Calculated properties

Measurements on SnO2 (Pbcn) find a band gap of 3.74 eV (film, optical transmission). According to rev-vdW-DF2, α-PbO2-type SnO2 [Pbcn, No. 60] (+3.6% shear strain between [010] and [100]) has a calculated smallest direct gap of 0.759 eV.

Experiment gives Cd1 Se1 (hexagonal, P63mc) a band gap of 1.74 eV. At the HISS level, Cd1 Se1 [P3121, No. 152] (remark: doubtful) shows a calculated smallest direct gap of 1.622 eV.

In experiments on Li1 Nb3 O8 (P21/c) at ambient pressure, the band gap is 3.76 eV (powder, diffuse reflectance). At the HSE06 level, Li1 Nb3 O8 [Cm, No. 8] (at 2 GPa) shows a calculated smallest direct gap of 3.933 eV.

At the HSE06 level, SrMgTi2N4 [P4mm] shows a calculated smallest direct gap of 1.920 eV.

According to LDA, BaLaAgS3 [Cmcm] has a calculated smallest direct gap of 2.035 eV.

At the LAK level, Al1 O2 S1 Y1 [P4mm, No. 99] shows a calculated smallest direct gap of 4.211 eV.

According to r2SCAN0, Be4 Cs1 P3 [P4/mmm, No. 123] has a calculated smallest direct gap of 2.380 eV.

According to mTASK, As1 B4 P1 Sb2 [Pmm2, No. 25] (at 2 GPa) has a calculated smallest direct gap of 0.423 eV.

According to HSE06, In1 Ir1 Mg1 Zr1 [F-43m, No. 216] (+3% biaxial strain in the (001) plane) has a calculated smallest direct gap of 1.838 eV, a total energy per atom referenced to zero strain of 12.27 meV/atom and an avg. in-plane stress (+ = tension) of 3.870 GPa.

According to HSE06, Cs1 F4 O2 Os1 Rb1 [Cm, No. 8] (+3% biaxial strain in the (001) plane, other dimensions held) has a calculated smallest direct gap of 3.217 eV.

In experiments on As1 Na1 Sn1 (P63mc), the smallest direct gap is 0.76 eV (powder, diffuse reflectance). At the PBEsol level, As1 Na1 Sn1 [P3m1, No. 156] shows a calculated smallest direct gap of 0.666 eV.

According to GW (G0W0@r2SCAN), Ba1 Li1 S1 Sc1 Se2 [Cmcm, No. 63] has a calculated smallest direct gap of 2.865 eV.